Within DFT (PBEsol), HfZrNb2O8 (space group Pm) is found to have a calculated density of 7.396 g/cc, an average nearest-neighbour interatomic distance of 2.065 angstrom, a length of lattice vector a of 5.348 angstrom, a cell parameter along the b axis of 3.279 angstrom, a lattice constant c of 7.808 angstrom and a conventional unit-cell parameter β of 106.9 degrees. Within EAM (force field), PtCu5 (space group C2/m) is found to have a frequency of the lowest Γ-point optical mode (negative values denote imaginary frequencies) of 98.17 1/cm. Within r2SCAN meta-GGA, Ga2AlN3 (space group Cc) (-2% biaxial strain in the (001) plane) is found to have a computed minimum direct energy gap of 3.064 eV. In experiments on Ga2AlN3 (alloy, P63mc), the band gap is 4.09 eV (film, photoluminescence peak). NaNbO3 (space group R3m) (+1.5% (0001) biaxial strain, out-of-plane dimension fixed) was studied in HSE06 hybrid DFT, where its computed minimum direct energy gap equals 4.971 eV. When unstrained NaNbO3 (Pbcm) is measured, the smallest direct gap is 4.45 eV (295 K, spectroscopic ellipsometry). Within PET-MAD-S 1.6 (machine-learned potential), Hf3ZrCN3 (space group Pmm2) ((001) plane strained biaxially by -3%) is found to have a total energy per atom referenced to zero strain of 33.60 meV/atom and an average in-plane stress (σxx + σyy)/2 (tensile > 0) of -15.74 GPa. Within DFT (PBEsol), ordered Fe2As0.5P0.5 (space group P4mm) ((001) plane strained biaxially by +1.2%) is found to have an atomic volume of 11.7 Å³/atom. Within WC, TiSi4C5 (space group R3m) is found to have a computed band-gap energy of 1.10 eV. ordered Mg0.5Zn0.5O (space group P3m1) was studied in DFT (PBEsol), where its frequency of the lowest Γ-point optical mode (negative values denote imaginary frequencies) equals 128.5 1/cm. Y3Hf3CoHg2 (space group Amm2) (-2.4% uniaxial strain along [010]) was studied in DFT (PBE), where its density of states within about 0.2 eV of the Fermi energy equals 1.273 states/eV per atom. Within DFT (PBEsol), Ba2PbGeF12 (space group C2/m) (uniaxially strained by -3% along [010]) is found to have a reciprocal of the direction-averaged inverse hole effective mass of 3.323 m_e, a total energy per atom referenced to zero strain of 2.800 meV/atom and a uniaxial stress (+ tensile, − compressive) of -1.774 GPa. Within DFT (PBEsol), Ga2AlP2N (space group P3m1) ((11-20) plane strained biaxially by -1.5%) is found to have an out-of-plane strain ε⊥ for the (11-20) orientation of 1.168 %. Within HSE06 hybrid DFT, LiScTe4 (space group P21/c) (under +2.25% shear between [010] and [001]) is found to have a computed band-gap energy of 0.58 eV. Within PBE+D3(BJ), ordered W0.5Mo0.5PI (space group P-6m2) is found to have a calculated density of 8.473 g/cc, an average nearest-neighbour interatomic distance of 2.611 angstrom, a length of lattice vector a of 3.328 angstrom, a lattice constant c of 12.17 angstrom and an average distance from the I site to its 3 nearest neighbors of 2.797 angstrom. Within DFT (PBE), orthorhombic PtSi (space group Pnma) (-3.6% biaxial strain in the (001) plane) is found to have an atomic volume of 14.8 Å³/atom. In experiments on unstrained PtSi (Pnma), the volume is 14.79 Å³/atom (diffraction). Within DFT (PBE), GeSnC (space group P3m1) (remark: doubtful: it includes the strain energy of another functional's geometry) is found to have a formation energy per atom of 0.68 eV atom⁻¹. Si6Ge5Sn (space group Cm) (+4.5% shear strain between [010] and [100]) was studied in DFT (PBE), where its computed minimum direct energy gap equals 0.156 eV. Ti2PtNiSi4 (space group Pm) was studied in DFT-LDA, where its length of lattice vector a equals 5.302 angstrom, its cell parameter along the b axis equals 3.620 angstrom, its lattice constant c equals 5.903 angstrom, its calculated density equals 6.769 g/cc, its average nearest-neighbour interatomic distance equals 2.375 angstrom and its conventional unit-cell parameter β equals 90.64 degrees. Within MACE-MPA-0 (machine-learned potential), LaRu3Si2 (space group P6/mmm) (uniaxially strained by +3% along [0001]) is found to have a frequency of the lowest Γ-point optical mode (negative values denote imaginary frequencies) of 56.14 1/cm. Within DFT (PBE), SrRu2As2 (space group I4/mmm) is found to have a calculated density of 7.260 g/cc, an average nearest-neighbour interatomic distance of 2.626 angstrom, a length of lattice vector a of 4.207 angstrom, a lattice constant c of 11.36 angstrom and an average distance from the Ru site to its 8 nearest neighbors of 2.706 angstrom. Measurements on it find a = 4.171, c = 11.184 Å (ThCr2Si2-type tetragonal, powder XRD). Within GFN1-xTB (tight binding), ordered AlP0.4As0.6 (space group Imm2) is found to have a bulk modulus K of 68 GPa. Within DFT (PBE), CaOsO2Te (space group P4/mmm) is found to have a calculated density of 6.987 g/cc, an average nearest-neighbour interatomic distance of 2.320 angstrom, a length of lattice vector a of 3.980 angstrom, a lattice constant c of 5.850 angstrom and an average distance from the Te site to its 6 nearest neighbors of 2.851 angstrom. Within PW91, ordered PbS0.5Se0.5 (space group R-3m) is found to have a computed minimum direct energy gap of 0.569 eV. Measurements on PbS0.5Se0.5 (alloy, Fm-3m) find a band gap of 0.33 eV (300 K). Fe5CoTe6 (space group P-3m1) was studied in DFT (PBE), where its net spin moment equals 0.87 μB/atom. Within DFT (PBE), MnFeCoPd (space group Amm2) is found to have an atomic volume of 13.3 Å³/atom.